First-principles data

TiSi (Cmmm, no. 65) was studied in DFT-r2SCAN, where its V/N equals 14.4 Å3/atom.

Within PET-MAD-S 1.6 (machine-learned potential), Zr<sub>3</sub>Te<sub>2</sub>S (R32, no. 155) is found to have a V/N of 22.2 Å3/atom.

InGaO3 (R32) was studied in DFT-PBEsol, where its V/N equals 11.2 Å3/atom. Experiment gives InGaO3 (P63/mmc) a volume of 11.42 Å³/atom (diffraction).

Within r2SCAN+D3(BJ), Ti2MoWS8 (Pm) is found to have a V/N of 18.3 Å3/atom.

Within DFT-PBE, YCuZn<sub>2</sub> (Fm-3m, no. 225) is found to have a V/N of 17.4 Å3/atom.

Within PET-OMAD-S (machine-learned potential), GeSi<sub>5</sub> (P3m1, no. 156) is found to have a V/N of 20.4 Å3/atom.

Hg2SSe (P3m1) was studied in DFT-PBEsol, where its V/N equals 27.2 Å3/atom.

Within BLYP, FeNiB<sub>2</sub> (Pmn2<sub>1</sub>, no. 31) is found to have a V/N of 8.3 Å3/atom.

TiPtSi (Pnma, no. 62) was studied in MACE-MPA-0+D3(BJ) (machine-learned potential), where its V/N equals 14.5 Å3/atom.

SrSnO<sub>3</sub> (Imma, no. 74) was studied in DFT-PBEsol, where its V/N equals 13.2 Å3/atom. Experiment gives SrSnO3 (Pnma) a volume of 13.07 Å³/atom (diffraction).

Within DFT-PBE, CuAgI2 (P-4m2) is found to have a V/N of 32.3 Å3/atom.

PdAuPb<sub>8</sub> (C222, no. 21) was studied in EAM (force field), where its V/N equals 29.4 Å3/atom.